Simulation summary

Compound & Symmetry & experimental value & Method & Remark & Result \\
\hline
monoclinic NaNiO$_2$ & - & ordered moment = 1 μB (monoclinic Jahn-Teller distorted layered structure, powder, for Ni, neutron diffraction) & r²SCAN & the magnetic order is undecided & largest site-resolved magnetic moment 0.83 μ_B; spontaneous magnetization 0.30 T; energetic preference for ferromagnetism over the lowest-lying alternative ordering 0.0 meV per magnetic atom \\
Mn & Im$\bar{3}$m & Mn (I-43m): ordered moment = 1.9 μB (for Mn) & r2SCAN+rVV10 & - & largest site-resolved magnetic moment 3.81 μ_B; spontaneous magnetization 0.00 T; absolute DOS spin polarization at E$_F$ 0.00 %; energetic preference for ferromagnetism over the lowest-lying alternative ordering -268 meV per magnetic atom \\
CrTi$_3$S$_6$ & R$\bar{3}$ & CrTi3S6 (phase not stated): saturation moment per atom = 0.073 μB (saturation moment, per intercalated metal atom) & r²SCAN & - & largest site-resolved magnetic moment 3.04 μ_B; spontaneous magnetization 0.00 T; absolute DOS spin polarization at E$_F$ 0.00 %; energetic preference for ferromagnetism over the lowest-lying alternative ordering -48 meV per magnetic atom \\
VNiAs & Pnma & - & r2SCAN+rVV10 & - & largest site-resolved magnetic moment 1.76 μ_B; spontaneous magnetization 0.00 T; absolute DOS spin polarization at E$_F$ 0.00 %; energetic preference for ferromagnetism over the lowest-lying alternative ordering -69 meV per magnetic atom \\
Fe$_{13}$Co$_2$ & C2/m & - & r²SCAN & - & largest site-resolved magnetic moment 2.86 μ_B; spontaneous magnetization 2.54 T; absolute DOS spin polarization at E$_F$ 63 %; energetic preference for ferromagnetism over the lowest-lying alternative ordering 106 meV per magnetic atom \\
ZrMoMn & Imma & - & r²SCAN & - & largest site-resolved magnetic moment 2.76 μ_B; spontaneous magnetization 0.00 T; absolute DOS spin polarization at E$_F$ 0.00 %; energetic preference for ferromagnetism over the lowest-lying alternative ordering -73 meV per magnetic atom \\
spinel ZnV$_2$O$_4$ & - & ordered moment = 0.8 μB (for V) & r²SCAN & the magnetic order is undecided & largest site-resolved magnetic moment 1.44 μ_B; spontaneous magnetization 0.00 T \\
InCr$_4$Se$_8$ & F$\bar{4}$3m & - & r²SCAN & - & largest site-resolved magnetic moment 2.88 μ_B; spontaneous magnetization 0.43 T; absolute DOS spin polarization at E$_F$ 100 %; energetic preference for ferromagnetism over the lowest-lying alternative ordering 19 meV per magnetic atom \\
CrSiSe$_3$ & R$\bar{3}$ & - & r2SCAN+rVV10 & - & largest site-resolved magnetic moment 2.91 μ_B; spontaneous magnetization 0.00 T; energetic preference for ferromagnetism over the lowest-lying alternative ordering -5 meV per magnetic atom \\
Ti$_3$CoN & Cmcm & - & r²SCAN & the magnetic order is undecided & largest site-resolved magnetic moment 0.82 μ_B; spontaneous magnetization 0.00 T; absolute DOS spin polarization at E$_F$ 0.00 %; energetic preference for ferromagnetism over the lowest-lying alternative ordering -3 meV per magnetic atom \\
Ba$_2$NbO$_4$ & I4/mmm & - & r²SCAN & - & largest site-resolved magnetic moment 0.26 μ_B; spontaneous magnetization 0.00 T; absolute DOS spin polarization at E$_F$ 0.00 %; energetic preference for ferromagnetism over the lowest-lying alternative ordering -10 meV per magnetic atom \\
PbNi(BO$_3$)$_2$ & R$\bar{3}$ & - & r2SCAN+U & - & largest site-resolved magnetic moment 1.73 μ_B; spontaneous magnetization 0.00 T; energetic preference for ferromagnetism over the lowest-lying alternative ordering -1 meV per magnetic atom \\
Fe$_{38}$O$_{39}$ & P$\bar{1}$ & - & r2SCAN+U & - & largest site-resolved magnetic moment 3.91 μ_B; spontaneous magnetization 0.00 T; energetic preference for ferromagnetism over the lowest-lying alternative ordering -35 meV per magnetic atom \\
La$_2$NiPtO$_6$ & P2$_1$/c & - & r²SCAN & - & largest site-resolved magnetic moment 1.58 μ_B; spontaneous magnetization 0.00 T; energetic preference for ferromagnetism over the lowest-lying alternative ordering -6 meV per magnetic atom \\
NaGd$_2$Te$_3$ & Immm & - & r²SCAN & - & largest site-resolved magnetic moment 7.13 μ_B; spontaneous magnetization 0.00 T; absolute DOS spin polarization at E$_F$ 0.00 %; energetic preference for ferromagnetism over the lowest-lying alternative ordering -14 meV per magnetic atom \\
Mg$_4$VO$_5$ & C2/m & - & r2SCAN+U & - & largest site-resolved magnetic moment 2.20 μ_B; spontaneous magnetization 0.00 T; energetic preference for ferromagnetism over the lowest-lying alternative ordering -142 meV per magnetic atom \\